DFT results

Compound	Space group	Case	Functional	Remark	Result	measured
germanium (Ge)	P4_32_12	-	r²SCAN	-	calculated largest energy gap near the Fermi level 0.567 eV; calculated highest occupied to lowest unoccupied eigenvalue gap 0.567 eV	-
4H-gallium selenide	-	freestanding sheet, number of layers: 2	PBE+D3(BJ)	-	cleaving energy 0.3 J m⁻²	-
pyrite-type ruthenium disulfide	Pa-3	-	GGA-PBEsol	-	calculated minimum direct energy gap 0.751 eV	smallest direct gap 1.85 eV
LiZnPS4	I-4	(100) surface, 14.3 Å film	GGA-PBE	-	ionization potential (IP) 6.1 eV	-
tungsten sulfoselenide (WSeS)	-	freestanding sheet	GGA-PBEsol	doubtful	ionization potential (IP) 5.1 eV	-
Sb2Se2Te	R3m	-	PBE+D3(BJ)	-	a 4.107 Å; lattice parameter c 28.60 Å; volumetric mass density 6.309 g/cm³; mean distance to the closest neighbouring atom 2.909 Å; average interlayer distance d 9.534 Å	a = 4.112, c = 29.495 Å (diffraction)
ordered In0.6Ga0.4P0.8As0.2	Imm2	-	GGA-PBEsol	-	a 4.049 Å; unit cell dimension b 4.060 Å; lattice parameter c 28.84 Å; volumetric mass density 4.783 g/cm³; mean distance to the closest neighbouring atom 2.455 Å; shortest interatomic distance 2.397 Å	-
ordered Ag3CrO4Br0.5Cl0.5	P4mm	-	PBEsol+U	doubtful: the cell and its end members may not have kept one structure	Ag3CrO4Cl–Ag3CrO4Br mixing energy (P4/nmm endmembers as reference) 0.590 meV atom⁻¹	-
In2TeSe	Cm	sheet, 1 layer	r2SCAN+D3(BJ)	doubtful	CBM depth below vacuum 4.1 eV	-
Li3Al2GaO6	C2/m	(0 1 0) slab, t_film = 8.5 Å	vdW-DF-C09	-	CBM depth below vacuum 2.7 eV	-
orthorhombic MgSiN2	Pna21	(010) surface, 13.0 Å film	GGA-PBE	-	mean distance to the closest neighbouring atom 1.809 Å; vertical distance between the film's topmost and bottommost nuclei 11.76 Å; shortest interatomic distance 1.647 Å	-
ordered YSc0.5Al0.5N2	P2/m	neutral N vacancy (next to 1 Al, 2 Sc and 3 Y), 32 atoms/cell	GGA-PBEsol	-	calculated largest energy gap near the Fermi level 0.559 eV; calculated highest occupied to lowest unoccupied eigenvalue gap 0.000 eV	-
Ga2AlPAs2	P3m1	(11-20) surface, 6.0 Å film	HSE06@PBE	-	calculated minimum direct energy gap 1.268 eV	-
C11b Hf2Cu	-	-	SevenNet-l3i5 (machine-learned potential)	-	E_f -0.2 eV atom⁻¹	-
rocksalt zirconium nitride	-	(0 0 1) slab, t_film = 6.8 Å	rVV10	-	calculated bandgap energy 0.0 eV	bulk ZrN (NaCl type, Fm-3m): band gap 0 eV (a metal, no gap)
Th3B2C3	P2/m	-	r²SCAN	-	a 3.741 Å; unit cell dimension b 3.797 Å; lattice parameter c 9.249 Å	a = 3.703 Å (single crystal, single-crystal X-ray diffraction, on the paper's own axes)